compound; symmetry; method; remark; T_Debye [K]; measured
cubic vanadium(II) oxide; -; HSE06+D3; -; 686; Debye temperature 614 K
α-scandium; -; r2SCANh; -; 419; Debye temperature 345.3 K
rock-salt rubidium bromide; -; DFT-HSE06; -; 137; Debye temperature 131 K
geversite (platinum diantimonide); -; DFT-r2SCAN; -; 299; Debye temperature 325 K (single crystal, 300 K, calorimetric, approximate, n-type, n = 2.26e18 cm-3 at 77 K, heat capacity)
chalcopyrite copper indium selenide; No. 122; DFT-HSE06; -; 234; Debye temperature 221.9 K (chalcopyrite)
rock-salt vanadium(III) nitride; -; B3LYP; -; 872; Debye temperature 420 K (calorimetric)
BaMn2P2; No. 139; HSEsol; -; 327; Debye temperature 348 K (ThCr2Si2-type tetragonal, single crystal, calorimetric, low-temperature heat capacity)
beta-FeSe; P4/nmm; r2SCAN0; -; 193; Debye temperature 210 K (calorimetric, specific heat)
zinc-blende mercury(II) selenide; -; PBE0; -; 156; Debye temperature 151 K
copper iron disulfide; No. 122; HSE06+D3; D3 may have made this false; 307; Debye temperature 319 K (tetragonal chalcopyrite, ceramic, 300 K, from elastic constants, derived from ultrasonic sound velocities)
PdIn; Pm-3m; DFT-HSE06; -; 245; -
sapphire (aluminum(III) oxide); -; r2SCAN0; -; 1070; Debye temperature 900 K (sapphire)